Computed values

Task: estimate the WC result for SiCO4 (space group No. 65) (under 20 GPa pressure).
Answer: calculated E_g^dir 2.046 eV

Q: What does PBE0@PBE give for indium gallium aluminum arsenide (InGaAl4As6) (space group No. 156) (at the lattice parameters of InGaAl4P6)?
A: The calculated E_g^dir is 2.591 eV.

Task: estimate the HSE result for epsilon-FeSi (space group No. 198) (+0.5% equibiaxial strain in (111)) (remark: doubtful: the k-points may have missed a band edge, or a crossing of bands).
Answer: calculated E_g^dir 1.452 eV
In the lab, unstrained FeSi (P213) shows a smallest direct gap of 0.08 eV (single crystal, 4.2 K, infrared reflectivity and THz spectroscopy).

Q: What does HSE give for alpha-HgS?
A: The calculated E_g^dir is 2.034 eV.
In experiments on HgS (P3221), the band gap is 2.0 eV (hexagonal, 300 K).

Q: What does HSE give for CuAu-ordered CuInSe2 (-2% equibiaxial strain in (001)) (remark: doubtful: the gap is so narrow that the bands may be crossed or inverted)?
A: The calculated E_g^dir is 0.025 eV.
Experiment gives unstrained CuInSe2 (chalcopyrite, I-42d) a band gap of 1.02 eV (approximate).

Q: What does B3LYP give for MgSnO3 (space group P4mm)?
A: The calculated E_g^dir is 3.206 eV.

Task: estimate the DFT-LDA result for ordered InSe0.875S0.125 (space group No. 156) (+0.75% shear, axes [11-20] and [0001]) (remark: doubtful: the gap is so narrow that the bands may be crossed or inverted).
Answer: calculated E_g^dir 0.094 eV

Q: What does GW (G0W0@PBE) give for sodium arsenide (Na3As) (space group No. 225)?
A: The calculated E_g^dir is 0.721 eV.

Task: estimate the GGA-PBEsol result for zinc-blende CdTe.
Answer: calculated E_g^dir 0.643 eV
In the lab, CdTe (F-43m) shows a band gap of 1.44 eV.

Q: What does rev-vdW-DF2 give for magnesium tin oxide (MgSn2O3) (space group No. 99)?
A: The calculated E_g^dir is 1.684 eV.

Q: What does GGA-PBE give for BaSrHfTiO6 (space group F-43m) (at 10 GPa)?
A: The calculated E_g^dir is 2.607 eV.

Task: estimate the GGA-PBEsol result for NaCl-type CsBr.
Answer: calculated E_g^dir 4.340 eV
Measurements on CsBr (CsCl type, Pm-3m) find a band gap of 7.3 eV (mostly low-temperature values).